Task: estimate the PET-OMAD-S+D3(BJ) (machine-learned potential) result for In4GaSb5 in Imm2.
Answer: average volume per atom 32.1 Å3/atom

Q: What does PBEsol give for L12 ScAl3 in Pm-3m?
A: The bulk modulus is 92 GPa.
In the lab, it shows a bulk modulus of 99 GPa (L1_2, 298 K).

Q: What does rev-vdW-DF2 give for orthorhombic K₂PbBi₂ in #72?
A: The average volume per atom is 44.4 Å3/atom.

Q: What does HSEsol give for rhombohedral CsTlO₂ in #166?
A: The computed bandgap is 2.03 eV.

Q: What does PET-OMat-S (machine-learned potential) give for B19 TiAu in Pmma (-1% biaxial strain in the (100) plane)?
A: The average volume per atom is 16.9 Å3/atom.
Experiment gives unstrained TiAu (Pm-3m) a volume of 17.23 Å³/atom (diffraction).

Task: estimate the r²SCAN result for trigonal Mg₃SSe₂ in #156.
Answer: directional harmonic mean hole mass ⟨1/m_h*⟩⁻¹ 0.856 m0

Q: What does PBEsol give for Ti6Ga2C in Fm-3m (remark: without LO-TO splitting)?
A: The highest phonon wavenumber at q = 0 (without LO–TO splitting) is 643 cm⁻¹.

Q: What does BEEF-vdW give for trigonal ordered Cd₀.₇₅Zn₀.₂₅S₀.₁₂₅Se₀.₈₇₅ in #156 ((0001) biaxial strain, ε = +4.5%)?
A: The strain energy E_s is 24.37 meV atom⁻¹ and the mean in-plane normal stress in the tension-positive convention is 3.039 GPa.

Task: estimate the r²SCAN result for orthorhombic Na₂AgP in #63.
Answer: enthalpy of formation -0.43 eV/atom

Q: What does WC give for L12 PtNi₃ in #221 (biaxially strained by +2% in the (110) plane, cell otherwise fixed)?
A: The magnetic moment is 0.61 μB/atom.
Experimentally, unstrained PtNi3 (Cu3Au type, Pm-3m) has a saturation moment per atom of 0.415 μB (0 K, ordered state).

Task: estimate the rVV10 result for HfZrPtSe6 in P3m1.
Answer: mean density of states in a window of roughly ±0.2 eV centred on E_F 0.099 states/eV per atom, arithmetic mean of the Voigt and Reuss shear moduli 24.34 GPa, Young's modulus E in the Hill approximation 60.43 GPa, elastic constant C11 118.9 GPa, elastic constant C12 30.19 GPa and elastic constant C13 15.79 GPa

Task: estimate the r²SCAN result for rhombohedral Ba₂La₄SO₇ in #160.
Answer: min. optical phonon freq. at Γ (imag. as negative) 49.92 cm⁻¹